DFT results

compound & space group & system & measured & theory & remark & calculated energy band gap [eV] \\
\hline
monoclinic Cl$_2$HgSSb$_2$Se & Cm, #8 & +1% biaxial strain parallel to (100) & - & GW (G0W0@HSE06) & - & 2.35 \\
orthorhombic strontium tin oxide (SrSnO$_3$) & Imma, #74 & ε_[010] = +1.2%, uniaxial & unstrained SrSnO3 (orthorhombic, Pnma): optical gap 3.88 eV (powder, UV-Vis reflectance) & GW (G0W0@PBEsol) & - & 3.34 \\
tetragonal Si$_3$Sn$_5$ & P$\bar{4}$m2, #115 & - & - & DFT (PBEsol) & - & 0.00 \\
orthorhombic Ag$_3$KS$_2$Se$_2$Zr & Cmm2, #35 & +3% biaxial strain parallel to (001), zero out-of-plane strain & - & AM05 & - & 1.32 \\
Cd2MnPN4 & Amm2 & on the lattice of Zn2MnPN4 & - & hybrid DFT (HSE06) & - & 1.44 \\
rhombohedral Br$_6$CdSn & R$\bar{3}$, #148 & keeping the CdOsBr$_6$ lattice & - & DFT (PBEsol) & - & 0.96 \\
trigonal caesium hexafluoromanganate(IV) (Cs$_2$MnF$_6$) & P$\bar{3}$m1, #164 & -2% biaxial strain parallel to (0001) & - & B1WC & - & 4.98 \\
tetragonal S$_3$SeTa$_8$ & I4mm, #107 & pressure: 3 GPa & - & LDA (VWN) & - & 0.00 \\
monoclinic Nb$_2$O$_7$Sn$_2$ & C2/m, #12 & - & Nb2O7Sn2 (Fd-3m): band gap 2.3 eV (powder, diffuse reflectance absorption edge) & hybrid DFT (HSE06) & - & 2.48 \\
monoclinic CoCu$_5$ & C2/m, #12 & keeping the CoNi$_5$ lattice & - & DFT (PBEsol) & - & 0.00 \\
YScGa2N4 & R3m & on the lattice of YScIn2N4 & - & hybrid DFT (HSE06) & doubtful: a control may not isolate what it is meant to, or may not be quite as described & 1.51 \\
Sr2Mg2SiGe & P21/m & - & - & DFT (LDA) & - & 0.00 \\